Calculated properties

Task: estimate the LDA result for ordered W0.5Mo0.5S2 in Pmma, No. 51.
Answer: computed bandgap 0.79 eV
Measurements on W0.5Mo0.5S2 (alloy, P63/mmc) find a band gap of 1.4 eV (photoluminescence at ambient conditions).

Q: What does PBEsol give for the (001) facet of MnP-type VS (11.4 Å thick layer)?
A: The computed bandgap is 0.00 eV.

Q: What does r2SCAN give for ordered Ta0.5Nb0.5WAs4 in Cm, No. 8?
A: The computed bandgap is 0.00 eV.

Q: What does HSE06 give for the (10-10) surface of Sc2InGaO6 in P-3m1 (11.7 Å film)?
A: The computed bandgap is 3.40 eV.

Task: estimate the PBEsol result for ordered PbS0.4Se0.4Te0.2 in R-3m, No. 166.
Answer: computed bandgap 0.27 eV

Task: estimate the PBEsol result for the (001) facet of Pt (15.7 Å thick layer).
Answer: computed bandgap 0.00 eV
Experiment gives bulk Pt (Fm-3m) a band gap of 0 eV (a metal, no gap).

Q: What does WC give for a (110) slab of PtCo (with a thickness of about 11 Å)?
A: The computed bandgap is 0.00 eV.

Task: estimate the GW (G₀W₀@PBE) result for MgZnSi2O6 in R3.
Answer: computed bandgap 6.73 eV